DD-r2SCANH with spin-orbit coupling run on cesium bismuth fluoride CsBiF₆ in R-3 finished: calculated VBM–CBM gap = 8.4 eV
evGW0 run on TeO₃ in Fd-3m finished: calculated VBM–CBM gap = 3.2 eV [experiment: TeO3 (VF3-type rhombohedral (phase I, beta-TeO3), R-3c): band gap = 3.25 eV (powder)]
DFT-HSE06 run on cesium silver gold sulfide CsAgAu₂S₂ in C2/m finished: calculated VBM–CBM gap = 2.3 eV
DFT-HSE06 run on HfSiTe₄ in Cmc2₁ finished: calculated VBM–CBM gap = 0.8 eV
DFT-HSE06 run on beryllium tin fluoride Be₂SnF₆ in C2 finished: calculated VBM–CBM gap = 5.7 eV
DFT-HSE06 run on HgW2PS3 in P-6m2 finished: calculated VBM–CBM gap = 1.3 eV
DFT-PBEsol run on cesium scandium chloride CsScCl₃ in P6₃/mmc finished: calculated VBM–CBM gap = 0.0 eV
DFT-HSE06 run on RbSnF3 in R3m finished: calculated VBM–CBM gap = 5.4 eV